First-principles data

[PBEsol] Si (silicon): average volume per atom = 20.1 Å3/atom [expt.: volume 20.02 Å³/atom (diffraction)]
[SevenNet-0 (machine-learned potential)] Mo6PtAl (space group P-4m2), +3% uniaxial strain along [100]: average volume per atom = 15.8 Å3/atom
[GFN1-xTB (tight binding)] TiC (space group P63/mmc): average volume per atom = 11.6 Å3/atom [expt.: TiC (Fm-3m): volume 10.13 Å³/atom (diffraction)]
[MACE-MPA-0+D3(BJ) (machine-learned potential)] ScPb2NbO6 (space group Pmm2), +1.5% uniaxial strain along [010]: average volume per atom = 14.1 Å3/atom
[PBE] ordered In0.5Ga0.5As0.5Sb0.5 (space group Pmm2): average volume per atom = 29.8 Å3/atom
[PW91] WMoZn12 (space group R-3m), -1.5% biaxial strain in the (0001) plane: average volume per atom = 15.7 Å3/atom
[PBE] In2NP (space group P3m1): average volume per atom = 21.0 Å3/atom
[PBE] Ti3Al (trititanium aluminide) (space group I4/mmm): average volume per atom = 16.7 Å3/atom [expt.: Ti3Al (P63/mmc): volume 16.72 Å³/atom (300 K, diffraction)]
[BKS (force field)] SiO2 (silica) (space group Pna21) (remark: doubtful): average volume per atom = 14.9 Å3/atom [expt.: SiO2 (P3121): volume 12.56 Å³/atom (diffraction)]
[PET-MAD-S 1.6 (machine-learned potential)] GeAs2S2Te2 (space group Imm2), at 1 GPa: average volume per atom = 24.6 Å3/atom
[PBEsol] TaHf3N4 (space group R-3m), at 1.5 GPa: average volume per atom = 11.1 Å3/atom
[r2SCAN] Ba2PbSnO6 (space group P4/mmm): average volume per atom = 15.0 Å3/atom
[RPBE] ordered Mg0.5Zn0.5O (space group P3m1): average volume per atom = 12.7 Å3/atom
[PBE] LiAgB2Si2 (space group P-3m1): average volume per atom = 13.6 Å3/atom
[r2SCAN] NaSn3 (space group Pm-3m), +2.4% uniaxial strain along [001]: average volume per atom = 26.3 Å3/atom
[PBEsol] ordered Ga0.6Al0.4As0.6Sb0.4 (space group I-4m2), at 6 GPa: average volume per atom = 23.6 Å3/atom
[PBE] γ-Cu5Zn8: average volume per atom = 13.5 Å3/atom [expt.: volume 13.46 Å³/atom (diffraction)]
[PBEsol] ZrSiC2 (space group P63mc), -2% biaxial strain in the (10-10) plane: average volume per atom = 12.9 Å3/atom
[PBEsol] ordered Ga0.5InAl0.5O3 (space group R3): average volume per atom = 10.8 Å3/atom
[PBEsol] hcp Fe (space group P63/mmc), +1% biaxial strain in the (0001) plane: average volume per atom = 9.9 Å3/atom [expt.: unstrained Fe (Im-3m): volume 11.73 Å³/atom (diffraction)]
[PBEsol] anti-Ruddlesden–Popper Ca4As2O: average volume per atom = 22.2 Å3/atom
[MACE-MPA-0 (machine-learned potential)] BaMn2As2 (barium manganese arsenide) (space group I4/mmm) (remark: not the ground state): average volume per atom = 20.5 Å3/atom
[PET-MAD-S 1.6 (machine-learned potential)] GeSi2O6 (space group C2), -2% biaxial strain in the (001) plane: average volume per atom = 12.6 Å3/atom
[vdW-DF-cx] VSSe (space group P-6m2), no spin: average volume per atom = 17.9 Å3/atom